Simulation summary

Formula & Symmetry & Case & Theory & Remark & Result & experiment \\
\hline
KLaBe2Si2 & P-3m1 & - & r²SCAN & - & bulk modulus 47 GPa & - \\
Mn2In2Ti4N5 & P-3m1 & - & r²SCAN & - & density 6.37 g/cm³; energy above competing phases 41 meV/atom; cohesive energy 5.42 eV/atom; states at Fermi level 0.36 per eV per atom & - \\
AuCa$_{3}$I$_{5}$ & P$\bar{3}$m1, #164 & - & HSE & - & computed band gap 1.02 eV & - \\
Co$_{2}$W$_{5}$Sc$_{4}$Li$_{2}$Na & P4/mmm, #123 & - & r²SCAN & - & formation energy -0.01 eV/atom & - \\
Sn$_{8}$In$_{3}$Ir$_{9}$K$_{3}$ & R$\bar{3}$m, #166 & - & r²SCAN+rVV10 & - & density 9.59 g/cm³; energy above competing phases 82 meV/atom; cohesive energy 4.84 eV/atom; states at Fermi level 0.63 per eV per atom & - \\
LuTbBr$_{3}$ & Pbam, #55 & - & HSE & 4f levels left out & computed band gap 1.20 eV & - \\
ZrRu$_{2}$Si & Fm$\bar{3}$m, #225 & (210)-oriented surface & r²SCAN & - & surface energy 2.51 J/m2 & - \\
Hf$_{13}$Y$_{10}$N$_{24}$ & P$\bar{3}$m1, #164 & - & r²SCAN & - & mean surface energy of the equilibrium shape 1.04 J/m²; share of the equilibrium shape on its main form of face 68 %; flatness of the equilibrium shape 3.94; elongation of the equilibrium shape 1; sphericity of the equilibrium shape 0.66; formation energy of a 5 nm particle -1.795 eV per atom & - \\
W$_{2}$Cs$_{3}$Si$_{2}$N$_{8}$ & P$\bar{4}$m2, #115 & - & r²SCAN & the magnetic order is undecided & largest atomic moment 0.12 μB; magnetisation 0.04 T; size of the spin polarisation at Fermi level 36 % & - \\
Hf$_{4}$RbN$_{5}$ & P6$_{3}$mc, #186 & - & r²SCAN & - & volume 13.3 Å³/atom & - \\
YSbSi$_{2}$As$_{8}$Te$_{6}$ & P3, #143 & H$_{\mathrm{i}}$ center & the study of a defect (r²SCAN+rVV10, against HSE06's band edges) & - & defect's formation energy in mid-gap, under the growth that favours it 1.35 eV & - \\
Ba$_{24}$RhB$_{8}$O$_{24}$P$_{7}$ & P$\bar{3}$m1, #164 & - & HSE & - & computed band gap 2.09 eV & - \\
Mo$_{2}$La$_{3}$N$_{6}$ & I4/mmm, #139 & (110)-oriented surface & r²SCAN & - & surface energy 1.20 J/m2 & - \\
Ag$_{2}$NaO$_{4}$ & I4$_{1}$/a, #88 & - & r²SCAN & the magnetic order is undecided & magnetic moment 0.14 μB/atom & - \\
Ga$_{5}$InSe$_{4}$S$_{2}$ & Cm, #8 & - & r²SCAN+rVV10 & - & bulk modulus 28 GPa & - \\
MoFeSi & Cmcm & - & HSE & - & computed band gap 0.00 eV & - \\
Zr$_{7}$Y$_{2}$P$_{10}$ & C2/m, #12 & - & r²SCAN & - & density 4.86 g/cm³; energy above competing phases 53 meV/atom; cohesive energy 5.81 eV/atom; states at Fermi level 0.32 per eV per atom & - \\
La2Tm3Ru2 & P-1 & (01-1) surface & r²SCAN & - & surface energy 0.95 J/m2 & - \\
α-copper(II) orthovanadate & P$\bar{1}$, #2 & - & r²SCAN+U & - & volume 11.9 Å³/atom & volume = 11.98 Å³/atom (diffraction) \\
NiY$_{2}$Si$_{3}$ & Pmmn, #59 & - & r²SCAN & - & mean energy of a set of vacancies 1.65 eV & - \\
Cd$_{2}$Rb$_{2}$AsI$_{3}$ & P$\bar{4}$m2, #115 & - & r²SCAN+rVV10 & - & computed band gap 1.54 eV & - \\
Bi$_{3}$YO$_{6}$ & I$\bar{4}$2m, #121 & - & PET-MAD corrected by r²SCAN+U, by classical dynamics & from a line fitted to a curved Arrhenius plot & activation energy of O's diffusion with 2% of its sites empty, in dynamics under a potential corrected by DFT 1.05 eV & - \\
Sr$_{3}$LaTa$_{3}$O$_{13}$ & P1, #1 & - & r²SCAN & - & shear modulus 62 GPa; Young's modulus 161 GPa & - \\
NaCeGe2N4 & I-4 & - & r²SCAN & - & density 5.70 g/cm³; energy above competing phases 32 meV/atom; cohesive energy 4.66 eV/atom & - \\
ZnMgO$_{2}$ & I4$_{1}$/amd, #141 & gap: G0W0, wavelength: 589, thickness: 500 & r²SCAN & - & computed Kane energy of the transition across the least direct gap 10.97 eV & - \\
ZrOSe & P2$_{1}$3, #198 & - & r²SCAN & - & formation energy -2.63 eV/atom & - \\
orthorhombic Y2Mo3O12 & Pbcn & (100) surface & r²SCAN & - & ionization potential 8.22 eV & - \\
HfTl$_{2}$O$_{3}$ & P2$_{1}$/m, #11 & - & r²SCAN & - & shear modulus 14 GPa; Young's modulus 36 GPa & - \\
double perovskite strontium yttrium tantalate & - & - & PBE0 & - & band gap by PBE0 6.26 eV & band gap = 4.7 eV (powder, diffuse reflectance) \\
AgTh2V3O12 & I41/amd & - & r²SCAN & - & density 5.85 g/cm³; energy above competing phases -16 meV/atom; cohesive energy 6.39 eV/atom & - \\
SnIn$_{16}$Se$_{7}$S$_{16}$ & Cmm2, #35 & (110)-oriented surface & r²SCAN & - & surface energy 0.35 J/m2 & - \\
BeSiP$_{2}$ & I$\bar{4}$2d, #122 & - & HSE & - & computed band gap 1.87 eV & - \\